Simulation summary

SrAgOF (No. 129), at 8 gigapascals by PBE -> lowest optical phonon frequency at Γ (imaginary shown as negative) -130.9 1/cm
CuZnSn2O6 (No. 146) by SevenNet-0 (machine-learned potential) -> formation energy -1.32 eV per atom
CdZnW2O8 (P2), +1.2% uniaxial strain along [100] by PBEsol -> atomic volume 11.8 Å³/atom
Hf2NbO6 (No. 164) by MACE-MPA-0 (machine-learned potential) -> G_VRH 101.2 GPa, VRH-averaged elastic modulus E 269.9 GPa, elastic constant C11 414.0 GPa, elastic constant C12 180.4 GPa, elastic constant C13 234.0 GPa, elastic constant C33 324.7 GPa
InGaTe2, sheet by HSE06 (remark: doubtful) -> valence band maximum below the vacuum level 5.80 eV
Fe3SSe2 (No. 187) by PBE -> formation energy -0.11 eV per atom
YB6 (No. 221) by CHGNet 0.3.0 (machine-learned potential) (remark: without LO-TO splitting) -> ω_max(Γ) 1429 1/cm
ordered RuGe0.2Si0.8 (No. 166), applied [1-100]–[11-20] shear of +3.6% by SevenNet-l3i5 (machine-learned potential) -> E_strain 2.984 meV/atom, τ 2.052 GPa
α-CsSnI3 (Pm-3m) by PBEsol (remark: doubtful: the gap is so narrow that the bands may be crossed or inverted) -> calculated minimum direct band gap 0.136 eV
TaMoO4 (No. 14), applied [001]–[010] shear of +2.25% by MACE-MPA-0 (machine-learned potential) -> E_strain 1.895 meV/atom, τ 2.362 GPa
BaCaNI (No. 25) by PBEsol -> ρ_calc 4.071 g/cm^3, mean nearest-neighbour distance 2.576 Å, unit cell dimension a 3.958 Å, b 4.203 Å, c lattice constant 7.805 Å, mean bond length between the N site and its 4 nearest neighbours 2.423 Å
anatase (TiO2), -1% [001] uniaxial strain by rigid-ion Morse (force field) -> atomic volume 11.4 Å³/atom [measured: unstrained TiO2 (I41/amd): volume = 11.36 Å³/atom (diffraction)]